First-principles data

compound, symmetry, functional, remark, formation energy per atom [eV per atom], measured
Al3CuNi, I4mm, PET-OMat-S (machine-learned potential), -, -0.30, -
F2HLi, R-3m, revTPSS, -, -2.22, "formation enthalpy -942.5 kJ/mol (298.15 K, National Bureau of Standards evaluation of thermochemical data)"
LiO3P, R3m, r²SCAN+D3(BJ), -, -2.16, "LiO3P (monoclinic, P2/c): formation enthalpy -1254.8 kJ/mol (298 K)"
C2Pb5Si3, Cm, r²SCAN+SOC, doubtful: it includes the strain energy of another functional's geometry, 0.48, -
N4NbTa2Zr, Cmmm, DFT-r2SCAN, -, -1.28, -
Al3BP4, P-43m, DFT-PBE, -, -0.42, -
LiO6Ti3, P-3m1, DFT (LDA), doubtful: it includes the strain energy of another functional's geometry, -3.21, -
Al2La3O9Ti, P4/mmm, DFT-PBE, doubtful: it includes the strain energy of another functional's geometry, -3.21, -